Calculated properties

Crystal & Symmetry & Theory & Remark & Calculated E$_{g}$ [eV] & measured \\
\hline
Ag1 I1 Te2 & No. 14 & r2SCAN+rVV10 & - & 1.23 & - \\
Hf1 O3 Sr1 & No. 74 & GW (G₀W₀@r2SCAN) & - & 6.32 & Hf1 O3 Sr1 (cubic perovskite, Pm-3m): band gap = 6.1 eV \\
Li3 P1 S4 & No. 215 & r2SCAN+rVV10 & - & 3.35 & - \\
KMoSn3 & Pm-3m & r²SCAN & - & 0.00 & - \\
tetragonal CaWO$_{4}$ & - & HSE06 & - & 5.70 & - \\
KIrHg3 & Pm-3m & r²SCAN & - & 0.00 & - \\
MnFe4O8 & C2/m & r2SCAN+U & - & 1.08 & - \\
Zr3Fe3Ga2Si & P-62m & GGA-PBE & - & 0.00 & - \\
Ba1 Hg2 Se4 Zn1 & No. 23 & HSE06 & - & 1.67 & - \\
Ba2 O6 Sr1 W1 & No. 5 & HSEsol & - & 3.25 & - \\
B1 H5 Mg1 & No. 24 & HSE06 & - & 6.46 & - \\
Mg1 Mn1 Rb1 Sb2 & No. 67 & r²SCAN & - & 0.00 & - \\
Cs2 F6 Pb1 & No. 164 & GW (G₀W₀@HSE06) & - & 8.04 & - \\
CaSeO4 & I41/a & an optimally tuned hybrid with spin-orbit coupling & - & 7.22 & - \\
L12 Pd$_{3}$Cu & - & GGA-PBE & - & 0.00 & - \\
Lu1 Na1 O2 & No. 141 & HSE06 & - & 5.72 & - \\
Mo1 O6 Rb1 Ta1 & No. 46 & r²SCAN & - & 3.10 & - \\
RhNbO4 & I41md & HSE06 & - & 2.52 & - \\
TlAgSe & F-43m & HSE06 & - & 0.48 & - \\
Ca1 Hf1 N2 & No. 166 & r²SCAN & - & 0.87 & - \\
Sr5Sn2P6 & Pbam & DD-r2SCANH with spin-orbit coupling & - & 1.19 & - \\
F6 Pb1 Sr1 & No. 132 & HSE06 & - & 5.48 & - \\
HgAu2SeS & Cm & r2SCAN+rVV10 & - & 0.44 & - \\
Bi1 Pr1 Te1 & No. 129 & r²SCAN & 4f levels left out & 0.00 & - \\
In1 Ir3 Np1 Y1 & No. 164 & r²SCAN & - & 0.00 & - \\
Be1 H7 Nb1 & No. 139 & r²SCAN & - & 2.73 & - \\
HgNO3 & P21/c & r2SCAN+rVV10 & - & 2.90 & - \\
tetragonal AuBr$_{3}$Cs perovskite & - & HSEsol & - & 1.22 & band gap = 1.6 eV (optical measurement) \\
F2 K1 Li1 & No. 15 & HSE06 & - & 8.65 & - \\
Ca1 Mn3 O12 V4 & No. 12 & r2SCAN+U & - & 0.00 & - \\
CuInSe2 & P3m1 & HSE06 & - & 0.63 & CuInSe2 (chalcopyrite, I-42d): band gap = 1.02 eV (approximate) \\
Rh2Pt & Fddd & GGA-PBEsol & - & 0.00 & - \\